First-principles data

With PBE, we obtain for CoNiGeSi (Pm) a DOS near EF (about ±0.2 eV) of 0.361 states/eV per atom.
With PBE+D3(BJ), we obtain for TiSn3S5Se3 (P3m1) (remark: doubtful: the gap is so narrow that the bands may be inverted) a me* of 0.84 m₀.
Calculations on Ge3Si5 (Cm) (+3% uniaxial deformation along [100], cell otherwise fixed) with GFN1-xTB (tight binding) yield a strain energy of 8.611 meV atom⁻¹ and a tension-positive uniaxial stress of 3.895 GPa.
Calculations on GeSiN2O (Cm) ((001) biaxial strain, ε = -1%) with PBEsol (remark: doubtful) yield a hole effective mass (harmonic mean over directions) of 3.056 m₀.
Calculations on barium strontium tungsten oxide (BaSrW2O8) (I-4) ((001) biaxial strain, ε = +2.25%) with PET-OMat-S (machine-learned potential) yield a volume of 16.9 Å³ per atom.
With HSE06, we obtain for zinc-blende cadmium telluride (F-43m) (cell parameters taken from HgTe) a theoretical energy gap of 1.43 eV. In experiments on unstrained CdTe (cubic, F-43m), the band gap is 1.44 eV (direct).
With PBEsol, we obtain for orthorhombic iron tetraboride (at 7.5 GPa) a DOS near EF (about ±0.2 eV) of 0.322 states/eV per atom.
With LDA, we obtain for scandium aluminate (Cm) a theoretical energy gap of 3.10 eV.
Calculations on manganese vanadium chromium oxide (Mn2V2CrO8) (Cmce) with PBE+U yield a unit cell dimension a of 6.374 Å, a b lattice parameter of 11.96 Å and a cell length c of 8.486 Å.
Calculations on ZrTiSi2 (Pmn21) (-3% uniaxial strain along [010]) with PBEsol yield a strain energy of 8.455 meV atom⁻¹ and a tension-positive uniaxial stress of -5.610 GPa.
Calculations on lead gallium telluride (PbGa4Te7) (P-3m1) with LDA (VWN) yield a DOS near EF (about ±0.4 eV) of 0.434 states/eV per atom.
Calculations on tetragonal tungsten(VI) oxide (P4/nmm) ((001) biaxial strain, ε = -1%) with HSE06@PBE yield a theoretical energy gap of 2.23 eV. In experiments on unstrained WO3 (P21/c), the band gap is 2.7 eV.
Calculations on scandium gold iron oxide (ScAu2FeO4) (C2/m) with r2SCAN (remark: doubtful) yield a me* of 2.92 m₀.
With PBE, we obtain for WMo (Cmme) (+1% biaxial strain in the (010) plane) a lowest q = 0 optical phonon frequency ν_opt (minus sign if imaginary) of 96.16 1/cm.
Calculations on Pd2GeSi (P21/m) with PET-OMat-S (machine-learned potential) yield an arithmetic mean of the Voigt and Reuss shear moduli of 45.30 GPa and an isotropic Young's modulus in the Voigt–Reuss–Hill (VRH) scheme of 122.0 GPa.
With PBEsol, we obtain for MnVAs2Br2 (Pm) a unit cell dimension a of 5.761 Å, a b lattice parameter of 3.450 Å, a cell length c of 6.079 Å, a D_calc of 5.712 g/cm^3, an average nearest-neighbor distance ⟨dNN⟩ of 2.439 Å and a β angle of the conventional unit cell of 90.39 deg.
Calculations on Ga4TeSeS2 (P3m1) (-3% (0001) biaxial strain, out-of-plane dimension fixed) with PBEsol+D3(BJ) (remark: doubtful: the gap is so narrow that the bands may be crossed or inverted) yield a theoretical energy gap of 0.03 eV.
Calculations on Ta2CSi (Pmm2) with PET-MAD-S 1.6 (machine-learned potential) yield a lowest q = 0 optical phonon frequency ν_opt (minus sign if imaginary) of 109.7 1/cm.
Calculations on ScCu2InO4 (C2/m) (+2% uniaxial strain along [001]) with PBEsol yield a unit cell dimension a of 11.54 Å, a b lattice parameter of 3.242 Å, a cell length c of 5.783 Å, a D_calc of 5.465 g/cm^3, an average nearest-neighbor distance ⟨dNN⟩ of 1.900 Å and a shortest bond length from Cu to its first coordination sphere of 1.816 Å.
Calculations on magnesium indium aluminum oxide (MgInAlO4) (R3m) (+2% uniaxial deformation along [1-100], cell otherwise fixed) with HSE06 yield a theoretical energy gap of 4.15 eV.
Calculations on Mg3SeTe2 (Imm2) with r2SCAN yield a lowest q = 0 optical phonon frequency ν_opt (minus sign if imaginary) of 55.75 1/cm.
With MACE-MPA-0 (machine-learned potential), we obtain for tungsten chromium oxide (WCr3O8) (Cmmm) a lowest q = 0 optical phonon frequency ν_opt (minus sign if imaginary) of 116.6 1/cm.
With PET-OMat-S (machine-learned potential), we obtain for w-boron nitride ((10-10) biaxial strain, ε = +1.5%) a volume of 6.1 Å³ per atom. In the lab, unstrained BN (F-43m) shows a volume of 5.91 Å³/atom (diffraction).
Calculations on MgAg2In intermetallic (Fm-3m) with PBE+D3 (remark: doubtful: the k-mesh, or the interpolation on it, may be too coarse) yield a DOS near EF (about ±0.2 eV) of 0.206 states/eV per atom and a mean Fermi velocity ⟨vF⟩ of 14.51 10⁵ m/s.
Calculations on RhPd2 intermetallic (C2/m) (under uniaxial strain of -1.5% in the [100] direction) with PBE yield a maximum distance from Rh to its first-shell neighbors of 2.806 Å and an average Poisson strain of 0.514 %.
With PET-MAD-S 1.6 (machine-learned potential), we obtain for Sn3SSe2 (Immm) a volume of 26.5 Å³ per atom.
With LDA, we obtain for γ-tin(II) fluoride a volume of 15.4 Å³ per atom. In experiments on SnF2 (P212121), the volume is 18.11 Å³/atom (diffraction).
With WC, we obtain for a nanosheet of hafnium niobium telluride (HfNbTe4) a DOS near EF (about ±0.2 eV) of 0.530 states/eV per atom.
With HSE06@PBE, we obtain for magnesium cadmium oxide (Mg3Cd5O8) (Pm) a theoretical energy gap of 1.93 eV.
Calculations on In2Ga6TeSe7 (P3m1) with r²SCAN+rVV10 yield a me* of 0.12 m₀.
Calculations on In2AlP2Sb (Imm2) with PBEsol yield a unit cell dimension a of 4.191 Å, a b lattice parameter of 4.235 Å, a cell length c of 17.88 Å, a D_calc of 4.609 g/cm^3 and an average nearest-neighbor distance ⟨dNN⟩ of 2.527 Å.
Calculations on W2Mo intermetallic (P-3m1) ((0001) biaxial strain, ε = +0.75%) with EAM (force field) yield a lowest q = 0 optical phonon frequency ν_opt (minus sign if imaginary) of 140.0 1/cm.